Relaxed structures from a DFT study of interstitial Co in AlP (F-43m)

They can include metastable forms and reference structures, such as a clean host or a free molecule. Learned potentials proposed many of the starting structures, and made any amorphous part.

A periodic cell (Al27CoP27, charge +2, net moment 3 μB), relaxed in r2SCAN with forces of up to 0.41 eV/Å left:
55
Lattice="-8.2175 0 8.2175 0 8.2175 8.2175 -8.2175 8.2175 0" pbc="T T T"
Al -2.736 2.734 0.043
Al -2.753 0.01 2.764
Al -5.479 2.74 2.764
Al -2.735 5.487 2.776
Al -8.218 10.961 2.78
P -4.12 4.121 4.121
P -6.851 6.864 4.129
P -9.614 9.605 4.129
Co -8.303 5.552 5.317
Al -2.753 2.761 5.5
Al -5.406 5.486 5.522
Al -2.736 8.219 5.488
Al -8.216 8.339 5.511
Al -5.49 10.965 5.495
Al -8.228 13.693 5.498
P -12.345 9.592 6.843
P -6.892 4.161 6.855
P -9.565 6.836 6.876
P -4.11 6.885 6.878
P -6.831 9.608 6.899
P -9.604 12.337 6.862
Al -2.752 5.483 8.215
Al -13.697 10.931 8.244
Al -8.238 10.974 8.222
Al -5.5 13.691 8.221
Al -8.228 16.416 8.225
Al -8.217 5.489 8.35
Al -5.474 8.227 8.262
Al -11.007 8.269 8.262
P -9.597 4.103 9.636
P -12.33 6.824 9.59
P -6.833 6.868 9.64
P -15.097 9.589 9.596
P -9.577 9.591 9.603
P -4.112 9.599 9.62
P -6.85 12.311 9.6
P -12.362 12.352 9.58
P -9.624 15.08 9.596
Al -13.655 8.267 10.908
Al -11.026 10.934 10.9
Al -8.229 13.704 10.868
Al -8.228 8.214 10.996
Al -13.706 13.692 11.001
P -12.335 9.596 12.35
P -6.836 9.58 12.341
P -9.584 12.27 12.35
P -12.325 15.07 12.348
P -9.591 6.852 12.352
P -15.072 12.328 12.356
Al -8.218 10.863 13.725
Al -11.042 13.688 13.734
Al -13.713 16.416 13.719
P -9.606 9.579 15.102
P -12.334 12.302 15.107
P -15.078 15.059 15.082

A periodic cell (Al27CoP27, charge +1, net moment 2 μB), relaxed in r2SCAN:
55
Lattice="-8.2175 0 8.2175 0 8.2175 8.2175 -8.2175 8.2175 0" pbc="T T T"
Al -0.048 0.055 0.046
Al -2.732 2.744 0.033
Al -5.515 5.505 0.076
Al -2.724 0.057 2.716
Al -0.04 2.743 2.724
Al -5.49 2.749 2.764
Al -8.228 5.485 2.758
Al -2.759 5.485 2.763
Al -5.498 8.217 2.759
P -4.123 4.12 4.126
P -6.859 6.851 4.123
P -9.594 9.608 4.131
Al -5.488 0.035 5.494
Al -8.218 2.749 5.493
Al -2.759 2.748 5.492
Al -10.908 5.506 5.468
Al -5.492 5.482 5.495
Al -0.062 5.497 5.512
Al -8.224 8.218 5.484
Al -2.756 8.215 5.5
Al -5.497 10.885 5.484
P -6.859 4.118 6.864
P -4.12 6.849 6.862
P -9.592 6.867 6.867
P -12.333 9.591 6.866
P -6.871 9.584 6.872
P -9.603 12.323 6.868
Al -5.488 2.748 8.224
Al -8.218 5.49 8.223
Al -2.752 5.481 8.228
Al -10.966 8.225 8.236
Al -5.484 8.216 8.223
Al -8.234 10.957 8.237
P -9.602 4.141 9.595
P -12.333 6.865 9.609
P -6.861 6.866 9.598
P -15.069 9.608 9.607
P -9.599 9.592 9.604
P -4.135 9.611 9.59
P -12.329 12.323 9.596
P -6.869 12.324 9.61
P -9.602 15.068 9.602
Al -5.47 5.495 10.919
Al -8.231 8.223 10.97
Al -10.964 10.956 10.968
P -9.604 6.863 12.338
P -12.327 9.581 12.331
P -6.862 9.59 12.338
P -15.068 12.33 12.344
P -9.593 12.323 12.335
P -12.31 15.091 12.315
Co -13.711 13.717 13.708
P -9.607 9.61 15.068
P -12.357 12.347 15.063
P -15.104 15.091 15.109

A periodic cell (Al64CoP64, net moment 1 μB), relaxed in r2SCAN with forces of up to 0.11 eV/Å left:
129
Lattice="-10.9567 0 10.9567 0 10.9567 10.9567 -10.9567 10.9567 0" pbc="T T T"
Al -8.214 5.482 2.732
Al -5.479 8.217 2.738
Al -2.753 5.478 2.751
P -4.122 4.105 4.121
P -6.853 6.852 4.108
P -9.587 9.593 4.098
P -12.317 12.328 4.095
Al -10.954 5.474 5.479
Al -5.489 5.484 5.484
Al -13.693 8.216 5.476
Al -8.219 8.226 5.473
Al -2.745 8.213 5.476
Al -10.955 10.957 5.472
Al -13.687 13.691 5.468
P -9.583 6.85 6.838
P -12.321 9.588 6.846
P -6.846 9.589 6.847
P -15.061 12.329 6.832
P -9.586 12.327 6.844
P -12.326 15.066 6.843
P -6.852 4.095 6.854
P -4.111 6.846 6.852
Al -10.918 2.742 8.237
Al -13.683 5.467 8.217
Al -8.221 5.49 8.218
Al -10.95 8.216 8.214
Al -5.471 8.226 8.219
Al -13.697 10.961 8.207
Al -8.216 10.958 8.216
Al -16.399 13.702 8.215
Al -10.955 13.696 8.214
Al -13.69 16.437 8.216
Al -10.954 19.167 8.212
Co -8.358 2.594 8.309
P -9.6 4.177 9.608
P -6.838 6.849 9.579
P -12.332 6.86 9.587
P -15.082 9.604 9.575
P -9.585 9.588 9.587
P -4.097 9.594 9.585
P -17.772 12.319 9.55
P -12.327 12.327 9.582
P -6.844 12.326 9.586
P -15.061 15.078 9.588
P -9.584 15.065 9.584
P -12.322 17.806 9.584
Al -8.24 2.743 10.924
Al -13.711 8.232 10.95
Al -8.212 8.215 10.95
Al -10.956 0.002 10.954
Al -16.434 5.479 10.955
Al -10.991 5.499 10.982
Al -5.478 5.48 10.954
Al -16.442 10.955 10.969
Al -10.955 10.959 10.955
Al -5.472 10.956 10.955
Al -13.693 13.7 10.951
Al -8.214 13.695 10.955
Al -10.954 16.433 10.953
Al -13.693 19.172 10.956
Al -8.216 19.166 10.952
P -12.34 4.109 12.337
P -15.065 6.852 12.324
P -9.591 6.855 12.325
P -17.815 9.583 12.327
P -12.326 9.586 12.323
P -6.847 9.588 12.322
P -20.54 12.331 12.31
P -15.065 12.333 12.319
P -9.582 12.325 12.327
P -4.097 12.327 12.316
P -17.807 15.056 12.302
P -12.321 15.064 12.324
P -6.843 15.064 12.325
P -15.064 17.804 12.326
P -9.587 17.805 12.323
P -12.325 20.544 12.324
Al -10.947 2.741 13.688
Al -8.216 5.468 13.679
Al -10.952 8.228 13.704
Al -5.476 8.217 13.693
Al -19.174 10.966 13.69
Al -13.699 10.955 13.688
Al -8.208 10.961 13.7
Al -16.437 13.699 13.687
Al -10.951 13.696 13.696
Al -5.469 13.69 13.688
Al -13.692 16.433 13.693
Al -10.957 19.172 13.694
Al -13.694 21.91 13.694
P -12.326 6.851 15.062
P -15.064 9.588 15.061
P -9.582 9.601 15.077
P -17.801 12.33 15.063
P -12.33 12.327 15.058
P -6.835 12.332 15.063
P -20.541 15.069 15.062
P -15.06 15.063 15.062
P -9.586 15.079 15.056
P -17.803 17.795 15.052
P -12.324 17.802 15.066
P -15.065 20.543 15.065
Al -10.956 5.478 16.431
Al -16.433 10.956 16.432
Al -10.979 10.95 16.434
Al -5.478 10.953 16.433
Al -19.173 13.696 16.431
Al -13.687 13.697 16.438
Al -8.221 13.702 16.405
Al -16.43 16.432 16.429
Al -19.163 19.17 16.428
P -12.333 9.58 17.809
P -15.064 12.329 17.8
P -9.556 12.302 17.758
P -17.801 15.066 17.8
P -12.304 15.054 17.811
P -20.538 17.805 17.796
P -15.053 17.794 17.801
P -17.802 20.541 17.801
Al -13.69 10.966 19.172
Al -16.432 13.695 19.172
Al -19.171 16.433 19.169
Al -16.43 19.168 19.161
Al -19.192 21.872 19.187
P -12.31 12.333 20.536
P -15.065 15.068 20.542
P -17.799 17.804 20.536
P -20.555 20.531 20.554
Al -13.689 13.696 21.902

A periodic cell (Al64CoP64, charge +2, net moment 3 μB), relaxed in r2SCAN:
129
Lattice="-10.9567 0 10.9567 0 10.9567 10.9567 -10.9567 10.9567 0" pbc="T T T"
Al -2.735 2.738 0.007
Al -10.954 10.953 0.003
Al -13.695 10.955 2.747
Al -10.95 13.697 2.748
P -4.091 4.095 4.101
P -6.851 6.835 4.126
P -9.599 9.604 4.097
P -12.324 12.326 4.109
Co -8.24 5.51 5.462
Al -5.377 5.471 5.493
Al -8.214 8.324 5.483
Al -10.955 10.976 5.485
Al -13.674 13.692 5.486
P -6.86 4.123 6.839
P -9.575 6.837 6.846
P -12.328 9.587 6.834
P -15.063 12.323 6.838
P -9.582 12.333 6.849
P -4.089 6.862 6.869
P -6.83 9.604 6.87
P -12.317 15.066 6.85
Al -5.462 8.227 8.236
Al -13.697 10.953 8.227
Al -8.217 10.979 8.225
Al -2.735 10.957 8.223
Al -10.953 13.695 8.219
Al -5.479 13.7 8.219
Al -13.674 16.429 8.224
Al -8.216 16.431 8.214
Al -10.952 19.168 8.217
Al -8.208 5.474 8.318
Al -11.007 8.269 8.271
Al -16.396 13.647 8.26
P -9.595 4.094 9.606
P -12.324 6.83 9.593
P -6.832 6.863 9.607
P -15.067 9.581 9.588
P -9.57 9.588 9.593
P -4.101 9.595 9.598
P -17.816 12.321 9.592
P -12.324 12.326 9.585
P -6.839 12.328 9.593
P -15.068 15.074 9.586
P -9.585 15.066 9.585
P -12.325 17.809 9.591
Al -8.22 13.693 10.942
Al -10.959 16.429 10.941
Al -10.951 5.477 10.981
Al -13.694 8.223 10.96
Al -8.216 8.217 10.982
Al -16.426 10.952 10.959
Al -10.964 10.956 10.959
Al -5.475 10.958 10.964
Al -19.169 13.691 10.979
Al -13.7 13.684 10.953
Al -16.432 16.43 10.977
Al -13.694 19.174 10.96
P -12.322 4.103 12.332
P -15.061 6.83 12.33
P -9.582 6.846 12.337
P -17.818 9.586 12.327
P -12.322 9.583 12.331
P -6.841 9.589 12.331
P -20.548 12.326 12.328
P -15.068 12.327 12.33
P -9.575 12.324 12.329
P -4.101 12.323 12.329
P -6.834 15.05 12.318
P -17.804 15.066 12.334
P -12.335 15.077 12.322
P -15.066 17.81 12.327
P -9.601 17.815 12.316
P -12.33 20.549 12.327
Al -16.383 8.268 13.649
Al -11.009 13.651 13.646
Al -8.219 16.431 13.606
Al -13.671 5.478 13.703
Al -10.951 8.214 13.702
Al -8.219 10.937 13.7
Al -19.169 10.977 13.697
Al -13.694 10.956 13.689
Al -16.436 13.696 13.7
Al -5.466 13.682 13.694
Al -19.171 16.432 13.708
Al -13.717 16.43 13.695
Al -16.438 19.168 13.702
Al -10.966 19.182 13.689
P -12.316 6.847 15.072
P -15.06 9.588 15.084
P -9.583 9.58 15.072
P -17.804 12.332 15.071
P -12.326 12.325 15.081
P -6.832 12.308 15.06
P -20.541 15.065 15.07
P -15.071 15.066 15.069
P -9.579 15.059 15.079
P -17.804 17.803 15.069
P -12.341 17.816 15.053
P -15.065 20.54 15.064
Al -13.671 8.217 16.439
Al -10.953 10.939 16.436
Al -16.431 10.977 16.438
Al -8.218 13.599 16.438
Al -19.171 13.703 16.439
Al -13.715 13.693 16.436
Al -21.902 16.433 16.44
Al -16.444 16.431 16.437
Al -11.055 16.43 16.435
Al -19.173 19.161 16.44
Al -13.716 19.169 16.44
Al -16.432 21.889 16.442
P -12.322 9.59 17.814
P -15.063 12.326 17.816
P -9.595 12.308 17.826
P -12.339 15.049 17.822
P -17.803 15.065 17.808
P -20.541 17.802 17.81
P -15.072 17.798 17.805
P -17.804 20.533 17.806
Al -10.961 13.683 19.189
Al -13.715 16.434 19.178
Al -16.435 19.166 19.175
Al -19.169 21.887 19.18
P -17.805 17.799 20.541
P -20.548 20.539 20.547
P -12.327 12.324 20.554
P -15.063 15.059 20.55
Al -16.434 16.433 21.899
Al -19.171 19.169 21.897

A periodic cell (Al27CoP27, charge +2, net moment 3 μB), relaxed in HSE06:
55
Lattice="-8.2175 0 8.2175 0 8.2175 8.2175 -8.2175 8.2175 0" pbc="T T T"
Al -0.064 0.057 0.065
Al -2.71 2.7 0.055
Al -5.486 5.49 0.126
Al -2.698 0.057 2.703
Al -0.062 2.707 2.707
Al -5.489 2.762 2.767
Al -8.215 5.489 2.77
Al -2.761 5.478 2.771
Al -5.494 8.215 2.764
P -4.124 4.12 4.13
P -6.851 6.855 4.126
P -9.597 9.594 4.146
Al -5.491 0.13 5.491
Al -8.225 2.763 5.493
Al -2.756 2.762 5.489
Al -10.858 5.483 5.496
Al -5.492 5.482 5.493
Al -0.123 5.481 5.491
Al -8.211 8.212 5.489
Al -2.769 8.214 5.498
Al -5.49 10.863 5.493
P -6.858 4.117 6.856
P -9.586 6.878 6.877
P -4.127 6.853 6.857
P -12.317 9.614 6.875
P -6.872 9.586 6.876
P -9.608 12.32 6.88
Al -5.491 2.759 8.218
Al -8.219 5.479 8.213
Al -2.764 5.486 8.215
Al -10.961 8.233 8.239
Al -5.487 8.213 8.217
Al -8.229 10.96 8.239
P -9.604 4.138 9.596
P -12.317 6.875 9.62
P -6.883 6.877 9.582
P -15.059 9.603 9.6
P -9.598 9.6 9.601
P -4.143 9.598 9.604
P -12.324 12.323 9.587
P -6.873 12.327 9.616
P -9.6 15.046 9.601
Al -5.493 5.49 10.857
Al -8.239 8.232 10.966
Al -10.966 10.958 10.966
P -9.615 6.876 12.329
P -12.328 9.585 12.326
P -6.881 9.616 12.325
P -15.078 12.33 12.341
P -9.59 12.324 12.321
P -12.339 15.073 12.336
Co -13.713 13.734 13.708
P -9.598 9.595 15.057
P -12.335 12.338 15.078
P -15.078 15.071 15.085

A periodic cell (Al27CoP27, charge +1, net moment 2 μB), relaxed in HSE06 with forces of up to 0.11 eV/Å left:
55
Lattice="-8.2175 0 8.2175 0 8.2175 8.2175 -8.2175 8.2175 0" pbc="T T T"
Al -5.475 2.738 2.743
Al -2.744 5.47 2.746
Al -5.485 8.22 2.735
P -4.11 4.106 4.112
P -6.844 6.842 4.104
P -9.59 9.592 4.103
Al -8.216 8.214 5.45
Al -2.74 2.737 5.478
Al -5.474 5.473 5.477
Al -10.88 5.55 5.558
Al -5.548 10.879 5.552
P -6.842 4.1 6.842
P -4.101 6.843 6.845
P -12.334 9.593 6.846
P -9.592 12.332 6.845
P -9.542 6.89 6.896
P -6.886 9.546 6.889
Al -8.217 5.439 8.219
Al -10.989 8.215 8.22
Al -5.447 8.214 8.219
Al -13.703 10.946 8.229
Al -8.217 10.983 8.22
Al -10.95 13.698 8.229
Al -8.217 16.429 8.219
P -6.896 6.892 9.543
P -9.591 4.102 9.596
P -12.332 6.842 9.594
P -9.549 9.546 9.551
P -15.069 9.582 9.587
P -4.101 9.591 9.593
P -12.327 12.327 9.623
P -6.844 12.332 9.595
P -9.586 15.068 9.588
Al -5.556 5.552 10.879
Al -10.887 10.879 10.889
Al -8.218 8.217 10.992
Al -16.424 10.947 10.953
Al -8.228 13.698 10.953
Al -10.951 16.422 10.955
P -9.591 6.84 12.333
P -12.326 9.618 12.329
P -6.843 9.594 12.336
P -15.029 12.328 12.328
Co -12.331 12.35 12.326
P -9.623 12.326 12.329
P -12.328 15.03 12.329
Al -10.948 8.219 13.705
Al -8.228 10.945 13.706
Al -16.425 13.698 13.705
Al -13.701 16.423 13.704
P -12.325 12.327 15.033
P -9.586 9.583 15.072
P -15.065 15.067 15.069
Al -10.949 10.948 16.431
Al -13.701 13.697 16.429

A periodic cell (Al27CoP27, net moment 1 μB), relaxed in HSE06:
55
Lattice="-8.2175 0 8.2175 0 8.2175 8.2175 -8.2175 8.2175 0" pbc="T T T"
Al -2.693 0.005 2.691
P -4.079 4.085 4.083
P -6.823 6.821 4.088
P -9.559 9.569 4.093
Al -5.45 10.883 5.445
Al -5.45 5.448 5.455
Al -8.198 8.18 5.459
Al -10.931 10.935 5.463
P -6.824 4.087 6.827
P -9.572 6.813 6.824
P -4.084 6.822 6.828
P -6.832 9.548 6.831
P -12.3 9.562 6.83
P -9.558 12.31 6.827
Al -8.196 5.448 8.198
Al -13.667 5.466 8.212
Al -10.925 8.192 8.194
Al -5.459 8.18 8.2
Al -13.665 10.936 8.197
Al -8.187 10.936 8.193
Al -10.936 13.664 8.2
P -9.565 4.076 9.563
P -12.292 6.831 9.566
P -6.823 6.811 9.574
P -15.03 9.56 9.56
P -9.553 9.566 9.56
P -4.094 9.57 9.558
P -12.306 12.308 9.58
P -6.826 12.311 9.568
P -9.56 15.04 9.56
Al -10.926 5.451 10.933
Al -13.668 8.186 10.936
Al -8.188 8.191 10.932
Al -16.412 10.916 10.922
Al -10.925 10.933 10.93
Al -5.46 10.934 10.937
Al -8.199 13.667 10.941
Al -13.665 13.672 10.959
P -9.56 6.83 12.298
P -12.289 9.559 12.293
P -6.826 9.562 12.307
P -15.064 12.275 12.313
P -9.577 12.309 12.312
P -12.278 15.087 12.277
Al -10.932 8.185 13.673
Al -8.194 10.937 13.67
Co -13.661 13.591 13.651
Al -16.416 13.68 13.668
Al -10.956 13.68 13.665
Al -13.665 16.413 13.672
P -9.561 9.562 15.034
P -12.324 12.283 15.059
P -15.046 15.056 15.052
Al -10.927 10.919 16.411
Al -16.414 16.417 16.415

A periodic cell (Al27CoP27, charge -1), relaxed in HSE06 with forces of up to 0.13 eV/Å left:
55
Lattice="-8.2175 0 8.2175 0 8.2175 8.2175 -8.2175 8.2175 0" pbc="T T T"
P -4.081 4.082 4.086
P -6.825 6.829 4.087
P -9.566 9.552 4.081
Al -5.453 5.453 5.457
Al -8.193 8.198 5.467
Al -10.922 10.926 5.46
P -6.825 4.085 6.828
P -9.571 6.823 6.823
P -4.082 6.829 6.826
P -12.301 9.56 6.824
P -6.816 9.584 6.817
P -9.55 12.308 6.823
Al -8.197 5.458 8.202
Al -10.933 8.19 8.197
Al -5.462 8.198 8.194
Al -13.669 10.925 8.2
Al -8.191 10.931 8.195
Al -10.933 13.66 8.196
P -9.562 4.072 9.562
P -12.304 6.82 9.561
P -6.816 6.823 9.573
P -15.042 9.551 9.561
P -9.56 9.561 9.568
P -4.081 9.556 9.565
P -12.305 12.303 9.574
P -6.823 12.306 9.559
P -9.561 15.03 9.563
Al -10.923 5.454 10.932
Al -13.661 8.196 10.937
Al -8.19 8.187 10.939
Al -16.404 10.922 10.937
Al -10.935 10.929 10.938
Al -5.455 10.926 10.93
Al -8.195 13.661 10.939
Al -10.938 16.388 10.936
Al -13.668 13.664 10.966
P -9.552 6.82 12.312
P -12.312 9.582 12.313
P -6.819 9.559 12.308
P -15.069 12.308 12.272
P -9.576 12.307 12.311
P -12.303 15.063 12.3
Co -13.67 13.578 13.649
Al -10.932 8.198 13.662
Al -8.197 10.927 13.671
Al -13.675 10.99 13.672
Al -16.37 13.663 13.676
Al -10.968 13.671 13.674
Al -13.667 16.388 13.674
P -9.56 9.555 15.043
P -15.037 15.062 15.045
P -12.287 12.316 15.067
Al -10.939 10.929 16.401
Al -13.676 13.667 16.386
Al -16.404 16.389 16.404

A periodic cell (Al27CoP27, charge +3, net moment 4 μB), relaxed in HSE06:
55
Lattice="-8.2175 0 8.2175 0 8.2175 8.2175 -8.2175 8.2175 0" pbc="T T T"
Al -0.051 0.042 0.059
Al -2.706 2.709 0.055
Al -5.488 5.484 0.124
Al -2.715 0.047 2.711
Al -0.053 2.705 2.711
Al -5.489 2.763 2.76
Al -8.224 5.49 2.763
Al -2.762 5.493 2.764
Al -5.497 8.227 2.767
P -4.123 4.114 4.126
P -6.861 6.847 4.125
P -9.602 9.593 4.137
Al -5.491 0.123 5.495
Al -8.22 2.761 5.491
Al -2.757 2.762 5.492
Al -10.865 5.489 5.492
Al -5.489 5.499 5.492
Al -0.12 5.49 5.488
Al -8.225 8.225 5.489
Al -2.76 8.232 5.497
Al -5.493 10.871 5.497
P -6.855 4.113 6.857
P -4.119 6.848 6.858
P -9.587 6.866 6.877
P -12.319 9.61 6.878
P -6.876 9.578 6.873
P -9.609 12.322 6.874
Al -5.488 2.761 8.224
Al -8.217 5.491 8.219
Al -2.756 5.492 8.225
Al -10.965 8.24 8.238
Al -5.484 8.227 8.218
Al -8.236 10.968 8.236
P -9.597 4.133 9.602
P -12.326 6.868 9.618
P -6.875 6.871 9.583
P -15.059 9.594 9.6
P -9.602 9.594 9.6
P -4.139 9.596 9.599
P -12.322 12.319 9.588
P -6.877 12.318 9.615
P -9.6 15.055 9.604
Al -5.492 5.487 10.859
Al -8.235 8.244 10.962
Al -10.964 10.968 10.968
P -9.615 6.871 12.325
P -12.329 9.582 12.33
P -6.877 9.609 12.322
P -15.083 12.333 12.332
P -9.589 12.318 12.329
P -12.34 15.071 12.34
Co -13.711 13.711 13.707
P -9.594 9.593 15.065
P -12.338 12.328 15.091
P -15.074 15.075 15.078

A periodic cell (Al27CoP27, charge +2, net moment 3 μB), relaxed in DD-RSH-CAM:
55
Lattice="-8.2175 0 8.2175 0 8.2175 8.2175 -8.2175 8.2175 0" pbc="T T T"
Al -0.057 0.055 0.057
Al -2.703 2.698 0.065
Al -5.484 5.487 0.136
Al -2.706 0.054 2.71
Al -0.058 2.698 2.703
Al -5.481 2.759 2.763
Al -8.22 5.489 2.763
Al -2.765 5.48 2.763
Al -5.496 8.213 2.77
P -4.12 4.121 4.127
P -6.859 6.853 4.126
P -9.596 9.597 4.136
Al -5.492 0.142 5.491
Al -8.221 2.756 5.499
Al -2.76 2.754 5.489
Al -10.848 5.484 5.498
Al -5.489 5.484 5.492
Al -0.136 5.487 5.489
Al -8.215 8.216 5.488
Al -2.765 8.211 5.497
Al -5.49 10.85 5.491
P -6.86 4.124 6.857
P -9.578 6.876 6.878
P -4.124 6.854 6.86
P -12.321 9.616 6.886
P -6.873 9.585 6.877
P -9.615 12.321 6.876
Al -5.5 2.759 8.221
Al -8.219 5.478 8.221
Al -2.76 5.49 8.222
Al -10.958 8.231 8.238
Al -5.486 8.213 8.219
Al -8.233 10.96 8.237
P -9.6 4.135 9.603
P -12.32 6.881 9.619
P -6.882 6.878 9.581
P -15.061 9.594 9.602
P -9.601 9.604 9.601
P -4.136 9.595 9.599
P -12.325 12.322 9.583
P -6.873 12.322 9.617
P -9.599 15.067 9.601
Al -5.495 5.488 10.846
Al -8.239 8.232 10.962
Al -10.965 10.962 10.967
P -9.619 6.876 12.319
P -12.323 9.584 12.326
P -6.881 9.619 12.316
P -15.097 12.319 12.323
P -9.583 12.322 12.327
P -12.327 15.092 12.325
Co -13.711 13.722 13.709
P -9.605 9.596 15.064
P -12.318 12.317 15.098
P -15.09 15.093 15.096

A periodic cell (Al27CoP27, charge +1, net moment 2 μB), relaxed in DD-RSH-CAM with forces of up to 0.13 eV/Å left:
55
Lattice="-8.2175 0 8.2175 0 8.2175 8.2175 -8.2175 8.2175 0" pbc="T T T"
Al -5.474 2.738 2.743
Al -2.744 5.47 2.746
Al -5.486 8.217 2.734
P -4.11 4.106 4.112
P -6.843 6.842 4.105
P -9.59 9.592 4.104
Al -8.216 8.214 5.449
Al -2.741 2.738 5.478
Al -5.474 5.473 5.477
Al -2.729 8.216 5.488
Al -8.21 13.699 5.489
Al -10.876 5.553 5.561
Al -5.551 10.876 5.555
P -6.842 4.102 6.842
P -4.102 6.843 6.845
P -12.333 9.593 6.845
P -9.592 12.331 6.845
P -9.54 6.893 6.898
P -6.889 9.544 6.892
Al -8.217 5.438 8.219
Al -10.989 8.215 8.221
Al -5.446 8.214 8.219
Al -13.705 10.945 8.226
Al -2.73 10.946 8.216
Al -8.217 10.983 8.22
Al -10.949 13.699 8.226
Al -5.484 13.698 8.215
Al -8.217 16.428 8.219
P -6.899 6.895 9.541
P -9.546 9.544 9.548
P -9.592 4.104 9.596
P -12.331 6.842 9.595
P -15.069 9.582 9.586
P -4.102 9.591 9.593
P -12.327 12.327 9.613
P -6.844 12.332 9.595
P -9.586 15.068 9.588
Al -5.559 5.554 10.876
Al -10.883 10.876 10.886
Al -8.218 8.217 10.993
Al -16.427 10.946 10.951
Al -8.225 13.699 10.952
Al -10.95 16.425 10.953
P -9.591 6.84 12.332
P -12.326 9.61 12.329
P -6.842 9.594 12.335
P -15.039 12.328 12.328
Co -12.331 12.349 12.327
P -9.613 12.326 12.33
P -12.328 15.04 12.328
Al -8.225 10.943 13.707
Al -13.702 16.426 13.705
P -12.325 12.326 15.043
P -9.586 9.582 15.073
P -15.065 15.067 15.069

A periodic cell (Al27CoP27, net moment 1 μB), relaxed in DD-RSH-CAM with forces of up to 0.16 eV/Å left:
55
Lattice="-8.2175 0 8.2175 0 8.2175 8.2175 -8.2175 8.2175 0" pbc="T T T"
Al -2.697 2.695 0.002
Al -5.45 5.457 0.044
Al -0.012 2.694 2.685
P -4.083 4.086 4.089
P -6.824 6.822 4.086
P -9.558 9.564 4.085
Al -5.447 10.859 5.443
Al -5.446 0.028 5.457
Al -5.451 5.45 5.455
Al -0.031 5.453 5.455
Al -8.193 8.181 5.453
Al -10.93 10.93 5.452
P -6.82 4.079 6.825
P -9.562 6.82 6.822
P -4.082 6.822 6.827
P -6.834 9.547 6.839
P -12.293 9.574 6.834
P -9.565 12.3 6.832
Al -8.183 5.45 8.188
Al -10.93 8.19 8.191
Al -5.45 8.175 8.197
Al -13.665 10.929 8.198
Al -8.198 10.923 8.201
Al -10.933 13.668 8.195
Al -8.224 16.424 8.22
P -9.564 4.096 9.554
P -12.289 6.841 9.579
P -6.819 6.816 9.572
P -15.041 9.563 9.567
P -9.557 9.553 9.56
P -4.092 9.57 9.554
P -12.288 12.296 9.56
P -6.832 12.299 9.572
P -9.563 15.042 9.565
Al -10.935 5.447 10.939
Al -13.671 8.187 10.941
Al -8.189 8.191 10.936
Al -2.697 8.224 10.905
Al -10.931 10.928 10.935
Al -5.448 10.932 10.938
Al -13.637 13.654 10.913
Al -8.193 13.668 10.937
P -9.571 6.836 12.294
P -12.29 9.555 12.296
P -6.83 9.572 12.3
P -15.081 12.271 12.298
P -9.556 12.296 12.291
P -12.277 15.101 12.281
Co -13.652 13.626 13.649
Al -10.902 13.662 13.64
Al -10.935 8.184 13.675
Al -8.193 10.93 13.67
P -9.567 9.567 15.039
P -12.306 12.29 15.074
P -15.061 15.07 15.069

A periodic cell (Al27CoP27, charge -1), relaxed in DD-RSH-CAM with forces of up to 0.22 eV/Å left:
55
Lattice="-8.2175 0 8.2175 0 8.2175 8.2175 -8.2175 8.2175 0" pbc="T T T"
Al -8.194 10.896 2.715
P -4.087 4.082 4.081
P -6.819 6.835 4.09
P -9.57 9.551 4.081
Al -5.453 5.45 5.457
Al -10.913 5.461 5.458
Al -8.183 8.199 5.462
Al -10.944 10.919 5.455
P -6.82 4.082 6.832
P -9.551 6.828 6.833
P -4.087 6.835 6.821
P -12.306 9.56 6.822
P -6.828 9.577 6.83
P -9.574 12.306 6.817
Al -8.183 5.449 8.205
Al -10.935 8.19 8.189
Al -5.462 8.192 8.191
Al -13.664 10.925 8.199
Al -8.191 10.939 8.189
Al -2.715 10.9 8.196
Al -10.947 13.663 8.193
Al -8.195 16.398 8.213
P -9.563 4.07 9.565
P -12.296 6.831 9.559
P -6.825 6.831 9.572
P -15.035 9.554 9.571
P -9.562 9.569 9.566
P -4.089 9.558 9.558
P -12.299 12.306 9.567
P -6.826 12.306 9.563
P -9.561 15.029 9.564
Al -10.94 5.449 10.929
Al -13.66 8.191 10.941
Al -8.186 8.189 10.943
Al -10.933 10.941 10.943
Al -5.461 10.924 10.933
Al -13.662 13.678 10.932
Al -8.178 13.663 10.939
Al -10.927 16.401 10.913
P -9.577 6.831 12.297
P -12.299 9.58 12.3
P -6.818 9.559 12.309
P -15.072 12.303 12.285
P -9.552 12.304 12.313
P -12.265 15.07 12.284
Al -8.213 5.461 13.667
Al -10.943 8.2 13.669
Al -13.674 10.927 13.672
Al -8.179 10.919 13.675
Co -13.667 13.601 13.656
Al -13.668 16.394 13.672
P -9.556 9.553 15.048
P -12.279 12.307 15.058
P -15.071 15.063 15.056
Al -13.679 13.679 16.424

A periodic cell (Al27CoP27, charge -1), relaxed in DD-RSH-CAM with forces of up to 0.14 eV/Å left:
55
Lattice="-8.2175 0 8.2175 0 8.2175 8.2175 -8.2175 8.2175 0" pbc="T T T"
Al -8.226 10.858 2.682
P -4.084 4.084 4.086
P -6.824 6.83 4.088
P -9.573 9.549 4.092
Al -5.451 5.45 5.457
Al -10.889 5.462 5.47
Al -8.188 8.197 5.459
Al -10.934 10.928 5.457
P -6.822 4.085 6.825
P -9.549 6.835 6.834
P -4.082 6.83 6.826
P -12.3 9.571 6.83
P -6.823 9.577 6.826
P -9.566 12.304 6.822
Al -13.659 5.464 8.236
Al -8.191 5.451 8.197
Al -10.931 8.189 8.194
Al -5.453 8.198 8.189
Al -13.669 10.931 8.194
Al -8.197 10.939 8.195
Al -2.678 10.86 8.233
Al -10.933 13.658 8.196
Al -8.222 16.399 8.225
P -9.562 4.086 9.566
P -12.294 6.838 9.574
P -6.833 6.84 9.55
P -15.031 9.547 9.551
P -4.092 9.549 9.581
P -9.562 9.575 9.565
P -12.303 12.301 9.567
P -6.823 12.301 9.562
P -9.56 15.026 9.565
Al -10.934 5.452 10.934
Al -5.468 5.467 10.893
Al -13.668 8.196 10.943
Al -8.193 8.189 10.937
Al -10.928 10.939 10.935
Al -5.455 10.931 10.937
Al -8.19 13.657 10.937
Al -10.899 16.399 10.906
P -15.098 12.288 12.243
P -9.579 6.838 12.293
P -12.304 9.578 12.304
P -6.825 9.571 12.301
P -9.559 12.303 12.306
P -12.283 15.069 12.282
Al -8.236 5.462 13.656
Al -10.938 8.199 13.672
Al -13.671 10.915 13.675
Al -8.19 10.928 13.673
Co -13.663 13.628 13.661
Al -13.671 16.422 13.673
P -9.55 9.548 15.036
P -12.246 12.286 15.103
P -15.065 15.065 15.057
